r2SCAN+rVV10 predicts that SiTe [Cmc21] has a calculated bandgap energy of 0.65 eV. In the lab, SiTe (amorphous) shows an optical gap of 1.24 eV (mobility edge to mobility edge transition, pump-probe reflectivity).
r²SCAN gives chalcopyrite LiInTe2 [I-42d] a calculated bandgap energy of 1.88 eV. When it is measured, the band gap is 1.5 eV (tetragonal, direct).
evGW0 predicts that ZrHf2N4 [Cmcm] has a calculated bandgap energy of 0.73 eV.
r2SCANh predicts that Y3NTe3 [P21/c] has a calculated bandgap energy of 1.99 eV.
r²SCAN gives Pd5Nd2Ge2 [P4/mmm] (remark: 4f levels left out) a calculated bandgap energy of 0.00 eV.
HSE predicts that BeZnO2 [I-42d] has a calculated bandgap energy of 4.63 eV.
r²SCAN predicts that Al8Ag4Tb4H [P2] (spin-restricted) (remark: 4f levels left out) has a calculated bandgap energy of 0.00 eV.
DD-RSH-CAM with spin-orbit coupling gives BiLiS2 [R-3m] a calculated bandgap energy of 1.39 eV.
HSE gives Fe7Ca2O11 [C2/m] a calculated bandgap energy of 1.05 eV.
DD-r2SCANH with spin-orbit coupling predicts that YTa(AsO4)2(SO4) [Cc] has a calculated bandgap energy of 7.11 eV.
LDA predicts that GaSc2Te [P63/mmc] has a calculated bandgap energy of 0.00 eV.
r²SCAN predicts that ZnMg3Te4 [Pmn21] has a calculated bandgap energy of 2.72 eV.
r2SCAN+U predicts that V4BaO10 [P-1] has a calculated bandgap energy of 1.20 eV.
HSE gives SnTi3O8 [Cmmm] a calculated bandgap energy of 3.42 eV.
HSE gives KAs4O6N3 [P6/mmm] a calculated bandgap energy of 4.24 eV.
HSE predicts that Ag7K24SbF48 [P-1] has a calculated bandgap energy of 1.47 eV.
HSE predicts that MoTbB4 [Pbam] (remark: 4f levels left out) has a calculated bandgap energy of 0.46 eV.
G0W0 with spin-orbit coupling predicts that ZrSnO4 [P2/c] has a calculated bandgap energy of 5.74 eV.
r2SCAN+rVV10 gives PbCaTe2 [P4/mmm] a calculated bandgap energy of 1.28 eV.
HSE predicts that B3 ZnO has a calculated bandgap energy of 2.40 eV. In experiments on ZnO (F-43m), the band gap is 3.27 eV (zinc blende).
r2SCANh predicts that Ag8Hf4TaO32P7 [P1] has a calculated bandgap energy of 3.46 eV.
DD-r2SCANH with spin-orbit coupling gives ZnCd2Se3 [Imm2] a calculated bandgap energy of 1.89 eV. Experimentally, ZnCd2Se3 (alloy, P63mc) has a band gap of 1.99 eV (295 K, photoluminescence).
r²SCAN predicts that PdLaP [P63/mmc] has a calculated bandgap energy of 0.00 eV.
r2SCAN+U gives Co16SiO48C15 [R32] a calculated bandgap energy of 3.21 eV.
r2SCAN+rVV10 predicts that Ba9In3O2 [P-3m1] has a calculated bandgap energy of 0.00 eV.
HSE gives Zr4Sc2N3 [P42/mnm] a calculated bandgap energy of 0.00 eV.
DD-RSH-CAM with spin-orbit coupling predicts that Ca2Ge7O16 [P-4b2] has a calculated bandgap energy of 7.09 eV. As measured, it has an optical gap of 5.5 eV (powder, diffuse reflectance).
r²SCAN gives Ir2Zn5 [C2/c] a calculated bandgap energy of 0.00 eV.
HSE gives luzonite-type Ga3InN4 a calculated bandgap energy of 2.16 eV. As measured, In0.25Ga0.75N (alloy, wurtzite, P63mc) has a band gap of 2.71 eV (film, spectroscopic ellipsometry).
HSE predicts that Ga7Ag16LuB8Se32 [I-4] has a calculated bandgap energy of 1.90 eV.
HSE predicts that BaGaAlTe4 [P4/nbm] has a calculated bandgap energy of 1.58 eV.
G0W0 with spin-orbit coupling predicts that beta-Ga2O3 [C2/m] has a calculated bandgap energy of 4.84 eV. In experiments on it, the band gap is 4.9 eV (monoclinic).